Simulation summary

At the SevenNet-0 (machine-learned potential) level, Ag6Si2O7 [P2/c] shows a volume of 14.1 Å^3/atom. Experimentally, it has a volume of 13.57 Å³/atom (diffraction).

At the PBEsol level, Pd6CoAl2 [Fmmm, orthorhombic] ((001) plane strained biaxially by -2%) shows a lattice parameter along the a axis of 3.906 Å, a cell length b of 10.20 Å, a lattice parameter c of 12.33 Å, a ρ of 10.16 g cm⁻³, a mean nearest-neighbour distance of 2.509 Å and a shortest Al nearest-neighbour distance of 2.498 Å.

According to r2SCAN, IrSbP [P2_1/c, monoclinic] ((001) plane strained biaxially by +0.8%) has a volume of 18.9 Å^3/atom.

At the HSE06 level, Mg4Zn2Se5Te [P3m1, trigonal] shows a calculated energy gap of 1.88 eV.